Simulation summary

Task: estimate the DFT (PBE) result for Ba2CaCr10Cd (Immm, no. 71).
Answer: computed gap between filled and empty bands at the mesh's k-points, which can be wider than the band gap (0 if under 0.1 eV) 0.00 eV

Task: estimate the B3LYP result for PbNdZnTaO6 (F-43m) (at 20 GPa).
Answer: net moment 0.3 μB per atom

Task: estimate the DFT (PBE) result for AgBiO2 (R-3m) (+0.5% biaxial strain in the (0001) plane).
Answer: mean electron mass 0.45 electron masses

Task: estimate the DFT (PBEsol) result for rutile nickel difluoride (P42/mnm, no. 136) (+1% biaxial strain in the (001) plane) (remark: doubtful).
Answer: lattice constant a 4.612 Å, lattice constant c 3.031 Å, density 4.982 g/cm³, mean distance to the nearest neighbour 1.967 Å, shortest distance from Ni to its first shell of neighbours 1.967 Å and longest distance from Ni to its first shell of neighbours 1.993 Å
Experiment gives unstrained NiF2 (rutile, P42/mnm) a = 4.65, c = 3.08 Å and a density of 4.815 g/cm³ (300 K, X-ray density).

Task: estimate the r2SCAN meta-GGA result for In2NP (Pmc21, no. 26).
Answer: shear modulus (Hill average) 40.52 GPa, Young's modulus (Hill average) 106.3 GPa, Poisson's ratio (Hill average) 0.312, Vickers hardness (empirical estimate) 6.118 GPa, longitudinal speed of sound in a polycrystal 5.128 km/s and transverse speed of sound in a polycrystal 2.679 km/s

Task: estimate the r2SCAN meta-GGA result for cinnabar mercury(II) telluride (at 4 GPa).
Answer: volume 29 Å³ per atom
When HgTe (F-43m) at ambient pressure is measured, the volume is 33.50 Å³/atom (diffraction).

Q: What does r²SCAN+rVV10 give for SiGe (Pmma) (-2.4% biaxial strain in the (100) plane)?
A: The energy relative to the unstrained cell is 16.04 meV/atom and the mean in-plane stress, positive in tension is -5.152 GPa.

Task: estimate the AM05 result for FePd2Pt (Pmmm).
Answer: net moment 1.0 μB per atom

Task: estimate the HSE06 hybrid DFT result for Ge4SSeTe2 (Pmm2).
Answer: computed band gap 0.5 eV

Task: estimate the PET-OMAD-S (machine-learned potential) result for Ti2MoPtSi4 (Pm, no. 6).
Answer: shear modulus (Hill average) 55.32 GPa, Young's modulus (Hill average) 149.2 GPa, Poisson's ratio (Hill average) 0.348, longitudinal speed of sound in a polycrystal 5.730 km/s, transverse speed of sound in a polycrystal 2.767 km/s and elastic Debye temperature 381.2 K

Q: What does PET-OMat-S (machine-learned potential) give for InGaPAs (P3m1, no. 156) (-3% uniaxial strain along [0001]) (remark: without LO-TO splitting)?
A: The top optical phonon is 339 cm⁻¹.

Task: estimate the r2SCAN meta-GGA result for AlBN2 (R3m, no. 160) (+1% biaxial strain in the (0001) plane) (remark: doubtful).
Answer: hole mass (harmonic mean over directions) 0.655 m_e